Computed values

With HSE06+D3, we obtain for SiH3Br (Cmc21) (at 2 GPa) a frequency of the lowest Γ-point optical mode (negative values denote imaginary frequencies) of 49.66 cm⁻¹.

With DFT (r2SCAN), we obtain for GePtS3Se (C2/m) a mean distance d_avg of the 6 nearest atoms from the Ge site of 2.436 Å.

Calculations on TiTa₂C₃ (Immm, #71) with hybrid DFT (HSE06) yield a mean atomic volume of 11 Å3/atom.

Calculations on 3R-ZnIn₂S₄ with HSE06+D3 yield a mean atomic volume of 23 Å3/atom. Experimentally, it has a volume of 22.65 Å³/atom (diffraction).

With GAM, we obtain for PtRuAl₂ (Fm3̄m, #225) a DOS within ~0.2 eV of E_F of 0.323 states/eV per atom and a Fermi velocity averaged over the Fermi surface of 4.556 10⁵ m/s.

With DFT (r2SCAN), we obtain for Mg₂Zn₂S₃O (Cm, #8) an ω_max(Γ) of the simulation cell of 544.5 cm⁻¹ and an excess enthalpy over a mechanical mixture of Cm MgZnS₂ and Cm MgZnO₂ of 77.49 meV atom⁻¹.

With optB88-vdW, we obtain for RhCuAl₃ (I4mm, #107) a heat of formation of -0.5 eV per atom.

With DFT (PBEsol), we obtain for Mg2Cd2STe3 (Cm) a calculated minimum direct band gap of 1.189 eV.

With HISS, we obtain for LiIn3 (I4/mmm) a DOS within ~0.2 eV of E_F of 0.328 states/eV per atom and a Fermi velocity averaged over the Fermi surface of 12.54 10⁵ m/s.

With DFT (r2SCAN), we obtain for TiZrZn2 (P4/mmm) a mean atomic volume of 17 Å3/atom.

Calculations on ZnIn₂Se₄ (P4̄2m, #111) with DFT (r2SCAN) yield an electron effective mass m* of 0.15 m_e.

With hybrid DFT (HSE06), we obtain for BaSr3S4 (Cmmm) a mean atomic volume of 29 Å3/atom.

With DFT (PBEsol), we obtain for L10 AuCu (-0.8% uniaxial strain along [001]) (remark: without LO-TO splitting) a highest-frequency Γ mode without LO–TO splitting of 204 cm⁻¹.

Calculations on Hg₄ZnSe₂Te₃ (R3m, #160) (-1% biaxial strain in the (11-20) plane) with GAM yield an energy difference ΔE with respect to the unstrained lattice of 1.199 meV atom⁻¹ and an average in-plane stress (tensile positive) of -0.506 GPa.

Calculations on MnCuAl2 (P4/mmm) with DFT (LDA) yield a calculated band gap of 0.0 eV.

With DFT (PBEsol), we obtain for ErFe₂Si₂ (I4/mmm, #139) (-2% biaxial strain in the (001) plane) a mean atomic volume of 14 Å3/atom.

With DFT (PBEsol), we obtain for MgSe (R3m, #160) (remark: without LO-TO splitting) a highest-frequency Γ mode without LO–TO splitting of 308 cm⁻¹.

Calculations on Cu₂CdSnSe₃Te (Cm, #8) (-1% biaxial strain in the (010) plane) with PET-OMAD-S+D3(BJ) (machine-learned potential) yield an energy difference ΔE with respect to the unstrained lattice of 1.425 meV atom⁻¹ and an average in-plane stress (tensile positive) of -0.956 GPa.

Calculations on Li₂GeSiS₄ (Fmm2, #42) with DFT (r2SCAN) yield a static ε_r of 31.

Calculations on Rb₂CdF₂Cl₂ (I4/mmm, #139) with DFT (LDA) (remark: doubtful: it includes the strain energy of another functional's geometry) yield a heat of formation of -2.3 eV per atom.

Calculations on SrLaRh₂N₂ (P4̄m2, #115) with DFT (LDA) (remark: doubtful: it includes the strain energy of another functional's geometry) yield a heat of formation of -0.9 eV per atom.

Calculations on Hf3ZrO8 (P1) with DFT (PBEsol) yield a polycrystalline longitudinal sound velocity of 6.233 km/s, a transverse sound velocity v_t of the polycrystalline aggregate of 3.436 km/s and a θ_D^el of 511.4 K.

With DFT (LDA), we obtain for ordered GaP₀.₈₇₅As₀.₁₂₅ (F4̄3m, #216) a calculated band gap of 1.3 eV.

With DFT (PBEsol), we obtain for InCuSe₂ (R3̄m, #166) a heat of formation of -0.2 eV per atom. As measured, InCuSe2 (I-42d) has a formation enthalpy of -200 kJ/mol.